formula, symmetry, system, method, remark, net magnetic moment μ [μB per atom], observed
FeCoPtNi, Pmmm, -0.8% (010) biaxial strain, LDA, -, 1.3, "unstrained FeCoPtNi (alloy, Fm-3m): saturation moment per atom = 1.452 μB (50 K, isothermal magnetization)"
spinel iron indium sulfide, -, -, PBEsol, -, 0.6, -
MnAuNiIn, F-43m, shear strain of +3.38% between the [110] and [001] directions, PBEsol, -, 1.0, -
Be2Ti, Fd-3m, at 9 GPa, PBE, -, 0.4, -
Fe2CoNi5, Pmmm, -0.8% (100) biaxial strain, PBEsol, -, 1.3, -
CaMnBi2, P4/nmm, -, LDA, not the ground state, 0.8, -
CoPt3Ni2, C2/m, +1.5% (001) biaxial strain, PBEsol, -, 0.7, -
Mn17Ag3Sn3Sb3, P31m, -, PBE, -, 1.8, -
MnPbSnO5, C2/m, -, r²SCAN, -, 0.4, -
La4Mn3FeSi4, Pmm2, -1.5% biaxial strain in the (001) plane, LAK, -, 0.7, -
TaNbCo4, R-3m, -, LDA, -, 0.0, -
PtFeNi6, Fm-3m, +1.5% biaxial strain in the (001) plane, PBEsol, -, 0.9, -
Ti2CoCu, P4/mmm, -, PBE, -, 0.1, -
LiFeNbO4, Imma, -, revPBE, -, 0.6, -
TiBiSc2O6, R3, -, r²SCAN, -, 0.1, -
CoCu, C2/m, C2/m site ordering, r²SCAN, -, 0.9, -
CoPtPdNi, P4mm, -, PBEsol, -, 0.8, -
pyrochlore Sc2Mn2O7, -, -, PBE+U, -, 0.5, -
TiCo2Ta, P4/mmm, +3.6% shear strain between [001] and [110], LDA, -, 0.0, -
HfSnVTe6, P3m1, -, PBE+D3(BJ), -, 0.2, -
Rb4MgNi3F12, Cmmm, -, r²SCAN, -, 0.1, -
Fe3Co3Si2, R3m, +0.5% (0001) biaxial strain, LDA, -, 1.2, "unstrained Fe1.5Co1.5Si (alloy, Fm-3m): saturation moment per atom = 1.405 μB (1.8 K, SQUID magnetometry)"
Mn3Fe9Co4, Pmmm, -, PBE, -, 2.0, -
LaNdB4C4, P4/m, -, PBEsol, -, 0.3, -
K4MgNi3F12, Im-3m, -, r²SCAN, -, 0.1, -
Co3Cu4Al5, Cmm2, -, LDA, -, 0.2, -
Mn2IrCu, Pmmm, -1.2% uniaxial strain parallel to [100], PBE, -, 0.0, -
CsNiSnF7, Cmcm, -, PBE+U, -, 0.2, -
spinel zinc chromite, -, +1.2% (001) biaxial strain, optB86b-vdW+U, not the ground state, 0.9, -
RuNiCo, P3m1, -, PBE, -, 0.0, -
NaCrTeS4, P2/m, -, PBEsol, -, 0.4, -
Ge2VSbSe5, P3m1, -, rev-vdW-DF2, -, 0.2, -